Calculated properties

Compound, Space group, Case, Functional, Remark, Calculated energy band gap [eV], experiment
PdNiGeSi, Pmn2₁, "(100) slab, film 3.5 angstroms in thickness", r2SCAN, -, 0.00, -
ZrS, -, "(110) film, about 8 Å thick", PW91, -, 0.00, -
MgCdO₂, P4/mmm, -, HSE06@PBE, -, 1.83, -
Mo₂SeSTe₂, -, 2D slab, PBE0@PBE, -, 2.50, -
Ga₂SeS, R3m, "2D slab, 3-layer", LDA, -, 1.32, -
PbCdSeTe, R3m, "(11-20) surface, 8.7 Å film", HSE06@PBE, -, 2.25, -
MgZnO₂, R3̄m, "(101̄0) slab, film 5.3 angstroms in thickness", HSE06@PBE, -, 2.67, "MgZnO2 (alloy, P63mc): band gap 4.5 eV (film)"
BAlN₂, Pmn2₁, -, HSE06@PBE, -, 5.57, -
NaMgSb, Cmc21, -, AM05, -, 0.79, -
ZrSnTe₄, P2/m, "2D slab, 2-layer", PBE+D3(BJ), -, 0.00, -
lithium iodide, -, "(110)-oriented film, thickness of about 10 Å, with substitution of the outermost Li by Ag", HSE03, -, 2.62, -
NaSn₂As₂, R3̄m, "(112̄0) slab, film 8.1 angstroms in thickness", PBE, -, 0.00, "bulk NaSn2As2 (R-3m): band gap 0 eV (a metal, no gap)"
lithium orthotellurate, R3̄, "(101̄1) slab, film 15.0 angstroms in thickness", PBEsol, -, 2.67, -
MgCdGe₂O₆, R3, -, r²SCAN0, -, 5.46, -
VCrTe₃, R3̄, -, LAK, -, 0.00, -
Zn₂SSe, R3m, "(112̄0) slab, film 5.8 angstroms in thickness", PBE+D3(BJ), -, 2.18, -
Mg3SnSe4, Pm-3m, -, LDA, -, 0.00, -
quaternary Heusler VFeCoAl, F4̄3m, "(110) slab, film 6.0 angstroms in thickness", r2SCAN, doubtful, 0.00, -
Hf₃SnO₈, Fmm2, -, LAK, doubtful: the cell's symmetry or starting geometry may have kept it from a lower structure, 4.75, -
aluminium hydride, Fd3̄m, -, HSE06@PBE, -, 4.22, "AlH3 (R-3c): optical gap 3.72 eV (powder, UV-vis diffuse reflectance absorption edge)"
α-SnSe, Pnma, "sheet, 3 layers", HSE06@PBE, -, 1.20, "SnSe (alpha phase monolayer, staggered black-phosphorus type, Pnma): band gap 2.12 eV (monolayer, film, 4.2 K, scanning tunneling spectroscopy)"
rubidium trisulfide, Cmc2₁, "(100) slab, film 3.7 angstroms in thickness", PBE+D3(BJ), -, 1.68, -
LiGaO2, I41/amd, -, HSE06, -, 5.21, "LiGaO2 (orthorhombic, Pna21): band gap 5.6 eV"
SrCaPBr, P4/mmm, "(110) slab, film 9.2 angstroms in thickness", HSE06, -, 1.31, -